Computed values

| formula | space group | case | functional | remark | theoretical band gap [eV] | experiment |
|---|---|---|---|---|---|---|
| Hg<sub>2</sub>Zn<sub>5</sub>S<sub>7</sub> | R3m | - | HSE06 | - | 1.39 | - |
| ZrSnTeS<sub>3</sub> | - | freestanding sheet | HSE06 | - | 0.00 | - |
| ordered Hf<sub>0.5</sub>Ti<sub>0.5</sub>S<sub>1.5</sub>Se<sub>0.5</sub> | Cm | [001], [010] shear strain component = +5.4% | LDA | doubtful: the gap is so narrow that the bands may be crossed or inverted | 0.06 | - |
| Ca<sub>3</sub>Ti<sub>2</sub>O<sub>7</sub> | Cmc2<sub>1</sub> | - | HSE06 | - | 4.00 | band gap = 3.94 eV (single crystal, 300 K, optical absorption) |
| Mg2HfGeO6 | R3 | +3.6% uniaxial strain along [0001], other dimensions held | HSE06 | - | 5.64 | - |
| MgMnCu2N | P4/mmm | - | HSEsol | - | 0.00 | - |
| C<sub>9</sub>H<sub>5</sub>N | P-1 | - | r2SCAN+D3(BJ) | - | 3.08 | - |
| B4 MgSe | - | -1.5% uniaxial deformation along [11-20] | r2SCAN | - | 3.38 | unstrained MgSe (zinc blende, F-43m): band gap = 4.05 eV (300 K) |
| NbMnPtAl | F-43m | - | r2SCAN | - | 0.00 | - |
| Ni<sub>3</sub>InSnS<sub>2</sub> | R-3m | (0001) biaxial strain, ε = -0.75% | HSE06 | - | 0.00 | - |
| HfPd8 | I4/mmm | - | PBEsol | - | 0.00 | - |
| NaBe<sub>4</sub>As<sub>3</sub> | P4/mmm | - | LMBJ | - | 0.78 | - |